[M11] AlBN2 in R3m, +1.6% uniaxial strain along [0001]: calculated Eg (direct) = 10.66 eV
[AM05] SnPbSi2O8 in C2/m, #12: calculated Eg (direct) = 1.063 eV
[DFT (LDA)] Sr4Bi2O in I4/mmm, #139: calculated Eg (direct) = 0.881 eV
[WC] Sc2S3 in C2/m: calculated Eg (direct) = 1.203 eV [measured: Sc2S3 (Fddd): optical gap = 2.53 eV (at an unstated temperature, by diffuse reflectance, on a powder)]
[M06] Ga5PAs2Sb2 in Imm2: calculated Eg (direct) = 1.307 eV
[HISS] ZrS2 (zirconium disulphide) in P6_3mc, #186, uniaxial strain ∥ [11-20]: +3%: calculated Eg (direct) = 2.767 eV
[DFT-HSE06] InAl4P4As in R3m: calculated Eg (direct) = 2.814 eV
[DD-r2SCANH] KYS2 in R-3m, #166, biaxially strained by +1% in the (11-20) plane: calculated Eg (direct) = 4.895 eV
[evGW0@r2SCAN] BaSr3S4 in P4/mmm, #123: calculated Eg (direct) = 4.054 eV
[DFT-HSE06] Cs3Au3P2 in R-3m, #166, uniaxial strain ∥ [11-20]: +1.5%: calculated Eg (direct) = 1.802 eV, elastic strain energy = 0.274 meV/atom, σ (uniaxial, tension positive) = 0.173 GPa
[GW (G0W0 from HSE06)] HfZrPtSe6 in Cm, #8: calculated Eg (direct) = 1.461 eV
[GAM] PbSnSSe in P2/m: calculated Eg (direct) = 0.342 eV